Computed values

Task: estimate the r²SCAN+D3(BJ)-ATM result for the (100) surface plane of Ga3PAs2 (Imm2, no. 44) (film 8.0 angstroms in thickness).
Answer: theoretical band gap 1.41 eV

Task: estimate the HSE06 result for SrMgSeTe (R3m).
Answer: theoretical band gap 2.56 eV

Q: What does WC give for ordered RbBr0.5I0.5 (P4/mmm, no. 123)?
A: The theoretical band gap is 3.95 eV.

In experiments on W0.5Mo0.5S2 (alloy, P63/mmc), the band gap is 1.4 eV (photoluminescence at ambient conditions).
Task: estimate the HSE06@PBE result for ordered W0.5Mo0.5S2 (Pmma, no. 51).
Answer: theoretical band gap 1.25 eV

Q: What does HSE06@PBE give for AgBiPCl (R3m, no. 160)?
A: The theoretical band gap is 1.05 eV.

Task: estimate the PBE+D4 result for the (110) surface plane of diaspore (HAlO2) (film 5.5 angstroms in thickness) (remark: doubtful: the cells may differ in a second way, such as a distortion that only some of them made, so their differences needn't come from the stated change).
Answer: theoretical band gap 3.40 eV

In experiments on bulk NaNbO3 (Pbcm), the band gap is 3.4 eV (photoconductivity).
Task: estimate the GGA-PBE result for the (10-11) surface plane of ilmenite-type NaNbO3 (film 17.9 angstroms in thickness).
Answer: theoretical band gap 3.87 eV

Task: estimate the PBE+D3 result for vulcanite (CuTe) (Pmmn).
Answer: theoretical band gap 0.00 eV

Q: What does WC give for ordered Hf0.25Zr0.25Ti0.5Si0.75Ge0.25 (Pm, no. 6)?
A: The theoretical band gap is 0.00 eV.

Task: estimate the GGA-PBE result for Sc3AlN4 (Pm-3m).
Answer: theoretical band gap 0.42 eV

Experiment gives bulk PbO (tetragonal alpha-PbO, P4/nmm) a band gap of 1.9 eV (optical measurement).
Task: estimate the rev-vdW-DF2 result for an atomically thin sheet of litharge (PbO) (4 layers thick).
Answer: theoretical band gap 1.58 eV

In experiments on bulk MnAlGe (P4/nmm), the band gap is 0 eV (metallic, no gap).
Q: What does PW91 give for the (001) surface plane of Cu2Sb-type MnAlGe (film 17.5 angstroms in thickness)?
A: The theoretical band gap is 0.00 eV.

When bulk CdSe (P63mc) is measured, the band gap is 1.7 eV (300 K).
Q: What does HSE06@PBE give for the (10-10) surface plane of wurtzite CdSe (film 14.9 angstroms in thickness)?
A: The theoretical band gap is 1.82 eV.

Task: estimate the GGA-PBE result for SrPbSiGeO6 (Pmmm, no. 47).
Answer: theoretical band gap 0.30 eV

Task: estimate the HSE06@PBE result for the (110) surface plane of ordered Hf0.5Zr0.5O2 (I41/a, no. 88) (film 3.6 angstroms in thickness).
Answer: theoretical band gap 5.55 eV

Task: estimate the rSCAN result for the (11-20) surface of Al2AsP (P3m1) (3.9 Å film).
Answer: theoretical band gap 2.42 eV